BaGdAuSe3 [Cmcm] / r²SCAN+rVV10 / mean atomic volume 27 A^3/atom; vs observed: volume 26.25 Å³/atom (diffraction)
Mg₃Pb [Pm3̄m] / r2SCAN meta-GGA / mass density 5.01 g/cm³ / cohesion energy 2.08 eV per atom / N(EF) 0.37 per eV per atom
La₃Fe₂Ni₁₃ [Cmmm] / r2SCAN meta-GGA / highest magnetic moment on any atom 2.99 μB / Js 0.46 T / abs(P(EF)) 42 % / energy of the lowest non-ferromagnetic order relative to the ferromagnetic state 31 meV per magnetic atom
palmierite-type K₂Sr(SO₄)₂ / r2SCAN meta-GGA / electronic part of the relative permittivity at the r²SCAN level 2.49
SmBi₂O₄Cl [P4/mmm] / GGA-PBE / mass density 7.81 g/cm³ / decomposition energy (negative if stable) -73 meV/atom
TaNi₄P₂ [P4₂/mnm] / r2SCAN meta-GGA / formation energy per atom -0.6 eV per atom
LuSn₂NbO₆ [I4/m] / r2SCAN meta-GGA / mass density 7.28 g/cm³ / cohesion energy 5.77 eV per atom
La₂Al₃I₁₂Cl₃ [R3] / HSE06 hybrid DFT / calculated lowest direct bandgap 3.81 eV
α-V₂O₅ [Pmmn] / HSE06 hybrid DFT / calculated lowest direct bandgap 3.74 eV; vs observed: smallest direct gap 2.3 eV (powder, diffuse reflectance)
AgCd₂GaS₄ [I4̄] / HSEsol / mean atomic volume 23 A^3/atom; vs observed: AgCd2GaS4 (Pmn21): volume 23.30 Å³/atom (293 K, diffraction)
La₂MnRuO₆ [P2₁/c] / r²SCAN+U / formation energy per atom -2.8 eV per atom
CuGaGe₂As₄ [Pmn2₁] / r2SCAN meta-GGA / mean atomic volume 22 A^3/atom